First-principles data

With PET-OMat-S (machine-learned potential), we obtain for ZrTiSi2O8 (space group P1, no. 1) a mean atomic volume of 21.8 A^3/atom.

With PET-OMat-S (machine-learned potential), we obtain for stannite-type Cu2CdSnS4 a mean atomic volume of 21.7 A^3/atom.

With MACE-MPA-0+D3(BJ) (machine-learned potential), we obtain for GaAl4Sb5 (space group Imm2) a mean atomic volume of 28.9 A^3/atom.

Experiment gives NiAl (Pm-3m) a volume of 11.96 Å³/atom (diffraction). Calculations on β-NiAl with DFT-LDA yield a mean atomic volume of 11.4 A^3/atom.

As measured, GaSe (P63/mmc) has a volume of 24.24 Å³/atom (diffraction). Calculations on beta-GaSe (space group P63/mmc, no. 194) with PBE+D3(BJ) yield a mean atomic volume of 24.6 A^3/atom.

With DFT (r2SCAN), we obtain for CrTaO4 (space group I41md, no. 109) a mean atomic volume of 10.9 A^3/atom.

Experiment gives La2CrO6 (C2/c) a volume of 14.26 Å³/atom (diffraction). With PET-MAD-S 1.6 (machine-learned potential), we obtain for La2CrO6 (space group I-42m, no. 121) a mean atomic volume of 15.7 A^3/atom.

Calculations on SiGeS2Se2 (space group P1) with PET-OMAD-S+D3(BJ) (machine-learned potential) yield a mean atomic volume of 22.4 A^3/atom.

With DFT (PBEsol), we obtain for Si2GeO6 (space group C222) a mean atomic volume of 14.6 A^3/atom.

In experiments on MgSc2Ga2 (P4/mbm), the volume is 20.07 Å³/atom (293 K, diffraction). With MACE-MPA-0 (machine-learned potential), we obtain for MgSc2Ga2 (space group P4/mbm, no. 127) a mean atomic volume of 20.1 A^3/atom.

With DFT (PBEsol), we obtain for NbCu (space group P63/mmc) a mean atomic volume of 16.0 A^3/atom.

With PBE+D3(BJ), we obtain for ZrTi2SnS8 (space group Pm, no. 6) a mean atomic volume of 20.3 A^3/atom.

With DFT (PBEsol), we obtain for CsFe2As2 (space group I4/mmm, no. 139) a mean atomic volume of 20.9 A^3/atom.

With SevenNet-0 (machine-learned potential), we obtain for BiSi2NbO8 (space group I-4m2) a mean atomic volume of 12.0 A^3/atom.

With PET-MAD-S 1.6+D3(BJ) (machine-learned potential), we obtain for In4GaAs5 (space group Imm2, no. 44) a mean atomic volume of 26.8 A^3/atom.

Measurements on SiC (P63mc) find a volume of 10.34 Å³/atom (diffraction). Calculations on 2H-SiC (space group P63mc, no. 186) with DFT (r2SCAN) yield a mean atomic volume of 10.3 A^3/atom.